Simulation summary

We ran DFT (PBEsol) on rock-salt NaCl in Fm-3m (+0.8% uniaxial strain along [110]) (remark: without LO-TO splitting) and found that its maximum zone-center phonon frequency (no LO-TO splitting) is 173 cm⁻¹. In the lab, NaCl (Fm-3m) shows a highest zone-centre phonon of 164 cm⁻¹ (film, far-infrared transmission).
We ran AM05 on L12 LaPd3 ((001) plane strained biaxially by -3.6%) (remark: without LO-TO splitting) and found that its maximum zone-center phonon frequency (no LO-TO splitting) is 181 cm⁻¹.
When pyrite-type RhTe2 is calculated with DFT (PBEsol) (remark: without LO-TO splitting), the maximum zone-center phonon frequency (no LO-TO splitting) is 202 cm⁻¹.
When rhombohedral Al4C3 is calculated with DFT (PBEsol) (remark: without LO-TO splitting), the maximum zone-center phonon frequency (no LO-TO splitting) is 858 cm⁻¹. When it is measured, the highest zone-centre phonon is 864.4 cm⁻¹ (powder, Raman).
We ran DFT (PBEsol) on rhombohedral N3Na ((0001) plane strained biaxially by -0.8%) (remark: without LO-TO splitting) and found that its maximum zone-center phonon frequency (no LO-TO splitting) is 2256 cm⁻¹.
We ran PET-OMAD-S (machine-learned potential) on tetragonal Al4As3Sb in I-42m, tetragonal (remark: without LO-TO splitting) and found that its maximum zone-center phonon frequency (no LO-TO splitting) is 362 cm⁻¹.
When cubic PtSiTi in F-43m, cubic is calculated with PET-OMAD-S (machine-learned potential) (remark: without LO-TO splitting), the maximum zone-center phonon frequency (no LO-TO splitting) is 301 cm⁻¹.
We ran rigid-ion Morse (force field) on alpha-Li2O (+0.75% shear, axes [001] and [110]) (remark: without LO-TO splitting) and found that its maximum zone-center phonon frequency (no LO-TO splitting) is 567 cm⁻¹. When unstrained Li2O (antifluorite, Fm-3m) is measured, the highest zone-centre phonon is 520 cm⁻¹ (powder, Raman spectroscopy).
We ran DFT (PBEsol) on tetragonal Ge2MoSi2W in P4/mmm, tetragonal (remark: without LO-TO splitting) and found that its maximum zone-center phonon frequency (no LO-TO splitting) is 421 cm⁻¹.
When cubic Laves phase CaIr2 is calculated with DFT (PBEsol) (remark: without LO-TO splitting), the maximum zone-center phonon frequency (no LO-TO splitting) is 238 cm⁻¹.
We ran DFT (PBEsol) on tetragonal KMgP in P4/nmm, tetragonal (remark: without LO-TO splitting) and found that its maximum zone-center phonon frequency (no LO-TO splitting) is 341 cm⁻¹.
When vacancy-ordered double perovskite Cl6Cs2Sn is calculated with DFT (PBEsol) (remark: without LO-TO splitting), the maximum zone-center phonon frequency (no LO-TO splitting) is 292 cm⁻¹. When Cl6Cs2Sn (Fm-3m) is measured, the highest zone-centre phonon is 308 cm⁻¹ (vacancy-ordered double perovskite, powder, Raman spectroscopy).
When wurtzite AlN in P63mc (-1% biaxial strain in the (0001) plane) is calculated with DFT (PBEsol) (remark: without LO-TO splitting), the maximum zone-center phonon frequency (no LO-TO splitting) is 722 cm⁻¹. Measurements on AlN (F-43m) find a highest zone-centre phonon of 646 cm⁻¹ (film, infrared spectroscopic ellipsometry).
We ran PET-OMat-S (machine-learned potential) on cubic BaF2 in Fm-3m, cubic (remark: without LO-TO splitting) and found that its maximum zone-center phonon frequency (no LO-TO splitting) is 235 cm⁻¹. Experiment gives BaF2 (Fm-3m) a highest zone-centre phonon of 240.9 cm⁻¹ (fluorite, single crystal, 300 K, Raman spectroscopy).
We ran PET-MAD-S 1.6 (machine-learned potential) on trigonal CSiTaW in P3m1, trigonal (remark: without LO-TO splitting) and found that its maximum zone-center phonon frequency (no LO-TO splitting) is 636 cm⁻¹.
When B2 ScCu in Pm-3m is calculated with DFT (PBEsol) (remark: without LO-TO splitting), the maximum zone-center phonon frequency (no LO-TO splitting) is 193 cm⁻¹.